Calculated properties

We ran DFT (r2SCAN) on La₄O₅ in #164 and found that its volume is 19.6 Å³/atom.

We ran r2SCAN+U on KVF3 in C2221 and found that its volume is 14.7 Å³/atom. When KVF3 (Pm-3m) is measured, the volume is 14.10 Å³/atom (diffraction).

We ran r2SCAN+U on Fe₂Cr₃O₁₂ in #155 and found that its volume is 15.6 Å³/atom.

We ran DFT (r2SCAN) on LiOsMoO6 in P1 and found that its volume is 12.1 Å³/atom.

When Rb₄RaPu₃O₁₂ in #8 is calculated with r2SCAN+rVV10, the volume is 18.9 Å³/atom.

We ran r2SCAN+rVV10 on CsIBr in #139 and found that its volume is 47.0 Å³/atom.

We ran DFT (r2SCAN) on antiperovskite Sr3PbO in Pm-3m and found that its volume is 27.6 Å³/atom. Measurements on Sr3PbO (Pm-3m) find a volume of 27.32 Å³/atom (diffraction).

When LiSbS₂ in #166 is calculated with rev-vdW-DF2, the volume is 20.2 Å³/atom.

When Li3NbO4 in Pmn21 is calculated with DFT (PBE), the volume is 11.6 Å³/atom. Experimentally, Li3NbO4 (C2/m) has a volume of 9.39 Å³/atom (20 K, diffraction).

When Rb₃AuSn₄ in #59 is calculated with DFT (PBE), the volume is 41.0 Å³/atom.

When HgZr₂O₄F₂ in #12 is calculated with r2SCANh, the volume is 14.5 Å³/atom.

When NpNiSi₂ in #63 is calculated with DFT (r2SCAN), the volume is 16.5 Å³/atom.

When RbSrAs in #62 is calculated with r2SCAN+rVV10, the volume is 35.1 Å³/atom.

We ran DFT (r2SCAN) on IrGa₃ in #62 and found that its volume is 16.2 Å³/atom.

When Ti₆RhZn in #200 is calculated with DFT (PBE), the volume is 16.0 Å³/atom.

We ran r2SCAN+rVV10 on AgFeSe₂ in #33 and found that its volume is 23.7 Å³/atom.

When SrCa5Pb3 in Imm2 is calculated with DFT (r2SCAN), the volume is 37.6 Å³/atom.

We ran DFT (PBEsol) on Rb₆Fe₂Ge₅As₇ in #160 and found that its volume is 26.4 Å³/atom.

We ran DFT (r2SCAN) on PbCrO₃ in #227 and found that its volume is 12.4 Å³/atom.

When ThFe₈Be₄ in #139 is calculated with DFT (r2SCAN), the volume is 11.9 Å³/atom.

When GdZnPO in #166 is calculated with hybrid DFT (HSE06), the volume is 17.0 Å³/atom.

When NaCoGeO4 in P-1 (no spin) is calculated with DFT (r2SCAN), the volume is 10.9 Å³/atom.

We ran DFT (r2SCAN) on Hg₄CdS₅ in #5 and found that its volume is 24.9 Å³/atom.

We ran r2SCAN+rVV10 on Mo₃B₂S₉ in #189 and found that its volume is 18.0 Å³/atom.